DFT results

According to r2SCAN, In2Al2PAs3 [R3m] (-2.4% biaxial strain in the (11-20) plane, other dimensions held) has a N(E) within ~0.2 eV of EF of 0.389 states/eV per atom, a strain energy per atom of 14.21 meV/atom and an average in-plane normal stress (+ tensile, − compressive) of -5.062 GPa.

According to TASK, YScN2 [C2/m] has a calculated band gap of 0.88 eV.

According to PBE, LiBaGaF6 [P-31c] has a V/N of 15.3 Å3/atom.

At the PBE level, CaFeOS [Cmc21] (-1% biaxial strain in the (001) plane) shows a V/N of 16.8 Å3/atom. As measured, unstrained CaFeOS (P63mc) has a volume of 17.29 Å³/atom (293 K, diffraction).

At the PBE level, NiAgRu2 [P4mm] shows a heat of formation of 0.24 eV/atom.

At the Stillinger-Weber (force field) level, zinc-blende CdSe [F-43m] (+1.5% biaxial strain in the (111) plane, other dimensions held) (remark: without LO-TO splitting) shows a top zone-centre optical mode of 253 1/cm. Experimentally, unstrained CdSe (zincblende, F-43m) has a zone-centre TO phonon of 169 cm⁻¹ (300 K).

According to PET-OMAD-S+D3(BJ) (machine-learned potential), GaAlAsSb [R3m] (constrained to the GaAlPSb lattice) (remark: without LO-TO splitting) has a top zone-centre optical mode of 367 1/cm.

According to r2SCAN, Zn3SeTe2 [P3m1] (ε_biax = -1% in the (0001) plane) has an a-axis lattice constant of 4.172 angstrom, a c of 20.87 angstrom, a ρ_calc of 5.600 g/cm³, a mean nearest-neighbour (NN) spacing of 2.546 angstrom, a shortest Te–neighbor distance in the first coordination shell of 2.598 angstrom and a maximum first-shell bond length around tellurium of 2.646 angstrom.

According to PBEsol, LaRu2P2 [I4/mmm] has a N(E) within ~0.2 eV of EF of 0.489 states/eV per atom, a direction-averaged Drude plasma frequency of 4.489 eV, a free-carrier plasma energy in the ab plane of 3.737 eV, a free-carrier plasma energy in the c direction of 5.702 eV, a direction-averaged ρλ of 13.43 10⁻¹⁶ Ω m² and a bulk resistivity × MFP, basal plane of 19.54 10⁻¹⁶ Ω m².

According to HSEsol, Pb2ZrTiO6 [I4mm] has a calculated minimum direct energy gap of 3.985 eV.

According to PET-OMat-S (machine-learned potential), cubic perovskite SrNbO3 has an isotropic aggregate VP of 6.882 km s⁻¹, a transverse wave speed cT in a polycrystalline solid of 3.583 km s⁻¹ and a Debye temperature derived from elastic moduli of 499.2 K.

According to PBEsol, RuSi (ruthenium monosilicide) [F-43m] has a heat of formation of 0.39 eV/atom. In the lab, RuSi (phase not stated) shows a formation enthalpy of -15.9 kcal/mol, or -0.345 eV/atom (298 K).

At the r2SCAN level, Zn2SiGeP4 [Pc] shows a V/N of 19.4 Å3/atom.

According to CHGNet 0.3.0 (machine-learned potential), La2Au2SnAs [P-6m2] has a V/N of 25.4 Å3/atom.

According to PBEsol, Fe2AsBr [R-3m] has a c of 16.83 angstrom.

According to LDA, HfMoS3Te [P3m1] has a N(E) within ~0.2 eV of EF of 0.598 states/eV per atom.

According to PET-OMat-S (machine-learned potential), CoAg [Cmmm] has a V/N of 14.7 Å3/atom.

At the MACE-MPA-0 (machine-learned potential) level, KEuHfWO6 [F-43m] (at 3 GPa) shows a V/N of 13.4 Å3/atom.

At the MACE-MPA-0 (machine-learned potential) level, Sn9Si3O16 [C222] shows a V/N of 14.9 Å3/atom.

According to MACE-MPA-0 (machine-learned potential), LiBiV2O7 [C2] (uniaxially strained by +0.8% along [001]) has a V/N of 14.8 Å3/atom.

According to LDA, Sc2Te2Se [I-4m2] has a N(E) within ~0.2 eV of EF of 0.247 states/eV per atom.

At the PET-OMAD-S (machine-learned potential) level, Sr2Hf2Pb2Bi [Cc] shows a heat of formation of -0.28 eV/atom.

According to non-SCC DFTB (tight binding), rock-salt SiC [Fm-3m] has a V/N of 11.4 Å3/atom. As measured, SiC (R3m) has a volume of 10.33 Å³/atom (diffraction).

According to r²SCAN+rVV10, W2SSe3 [P-3m1] (5% unlike-species pairs, P-3m1 ordering) has a calculated band gap of 0.69 eV.

According to MACE-MPA-0 (machine-learned potential), Pb2AlNbO6 [P4/mmm] has a V/N of 12.8 Å3/atom.

At the LDA level, WMoTe4 [P-3m1] (remark: doubtful) shows a hole effective mass (harmonic mean over directions) of 0.567 m_0.

At the PBEsol level, AgSbS2 (silver antimony sulfide) [R-3] shows a V/N of 21.7 Å3/atom. Measurements on AgSbS2 (C2/c) find a volume of 23.17 Å³/atom (diffraction).

At the HSE06@PBE level, Mg2SnSiO6 [Cc] shows a calculated minimum direct energy gap of 4.001 eV.

At the vdW-DF-cx level, SnZnO2 [P4mm] shows a heat of formation of -1.25 eV/atom.

According to PBE, a sheet of InS (remark: doubtful) has a hole effective mass (harmonic mean over directions) of 3.849 m_0.

According to PBE, YGaN2 [R-3m] has a lowest optical phonon frequency at Γ (imaginary shown as negative) of 85.12 1/cm.

According to r2SCAN, IrSi2 [Fm-3m] (uniaxially strained by +1.2% along [001]) (remark: without LO-TO splitting) has a top zone-centre optical mode of 315 1/cm.